First-principles data

- (10-11) Ag<sub>2</sub>Au surface [#164], 7.2 Å film: PBEsol vacuum work function 4.8 eV
- SSe<sub>3</sub>Sn<sub>2</sub> [#6]: PBE+D3(BJ) calculated band gap 0.6 eV
- (11-20) CdS<sub>4</sub>TeZn<sub>4</sub> surface [#160], 4.0 Å film: PBE electron affinity (EA) 3.4 eV
- Y2LaScSi4O14 [C2]: LDA average distance d<sub>avg</sub> from Sc to the 6 nearest atoms 2.136 Å, average distance d<sub>avg</sub> from La to the 6 nearest atoms 2.350 Å
- In<sub>6</sub>S<sub>2</sub>Se<sub>3</sub>Te, 2D sheet: PBE (remark: doubtful) electron affinity (EA) 4.4 eV
- MoSeTe [#156], 2D sheet, 2 layers: optB88-vdW (remark: doubtful) electron affinity (EA) 5.0 eV
- PtSe<sub>2</sub>Te<sub>2</sub>Ti [#6]: r²SCAN+rVV10 electronic DOS in a window of about ±0.2 eV centered on the Fermi energy 0.141 states/eV per atom
- (100) rutile germanium dioxide surface, 4.4 Å film: PBE+D3 calculated direct band gap 2.806 eV; vs experimental value: bulk GeO2 (rutile, P42/mnm): band gap = 4.68 eV (10 K, optical absorption)
- La<sub>4</sub>SSe<sub>3</sub> [#221], S-site Cl, 1 in 4: PBE cell length a 6.062 Å, mean dopant-site bond length (CN = 6) 3.187 Å, atomic volume change ΔΩ/Ω<sub>0</sub> 0.357 %
- (100) rutile tin dioxide surface [#136], 9.7 Å film: HSE06@PBE (remark: doubtful: the step to a band edge, which was taken from another method's bands, may not hold here) calculated band gap 2.8 eV; vs experimental value: bulk SnO2 (P42/mnm): band gap = 3.5 eV (approximate)
- (11-20) AlAu<sub>2</sub>Sn surface [#187], 6.1 Å film: PBEsol average nearest-neighbor distance 2.637 Å, slab thickness between the outermost nuclei 4.541 Å, shortest interatomic contact 2.571 Å
- (11-20) MgO<sub>2</sub>Zn surface [#156], 4.9 Å film: PBEsol ionization potential (IP) 5.7 eV
- WSSe [P-3m1]: RPBE calculated direct band gap 1.714 eV; vs experimental value: WSSe (alloy, P63/mmc): optical gap = 1.77 eV (1 layer, micro-photoluminescence peak)
- (110) Ge<sub>2</sub>Si<sub>2</sub>VW surface [#123], 6.8 Å film: PBEsol vacuum work function 4.3 eV
- Al<sub>2</sub>As<sub>2</sub>Ga<sub>2</sub>PSb [#8]: PBEsol bulk modulus K 68 GPa
- hexagonal close-packed rhenium, neutral Re interstitial, 36-atom cell, from the pure elements: CHGNet 0.3.0 (machine-learned potential) (remark: doubtful: the cell's symmetry or starting geometry may have kept it from a lower structure) E<sub>form</sub> 5.4 eV
- TaNbO5 [Pm], N substituting for O (site 3 of 5), 20% N: rSCAN calculated occupied-unoccupied gap 0.000 eV
- As<sub>4</sub>Fe<sub>2</sub>KMn<sub>2</sub>Na [#35]: PBEsol average distance d<sub>avg</sub> from Na to the 20 nearest atoms 3.574 Å
- Al<sub>2</sub>GaInSe<sub>6</sub> [#146]: HSE06@PBE calculated band gap 1.0 eV
- Ge<sub>3</sub>Sn [#156], Ge-site Sb (next to 4 Ge), 1 in 27: PBEsol energy of substitution 0.5 eV
- (010) Al<sub>2</sub>As<sub>3</sub>Ga surface [#44], 12.1 Å film: r²SCAN (remark: doubtful: it includes the strain energy of another functional's geometry) E<sub>surf</sub> 0.9 J/m2
- Nb2WCN2 [P3m1], neutral Nb vacancy (next to 3 C and 3 N), 24-atom cell, from the pure elements: PBE E<sub>form</sub> 4.1 eV
- PtSeTe [#156]: revTPSS electronic DOS in a window of about ±0.4 eV centered on the Fermi energy 0.318 states/eV per atom
- TiSiC2 [P3m1]: PET-MAD-S 1.6 (machine-learned potential) bulk modulus K 188 GPa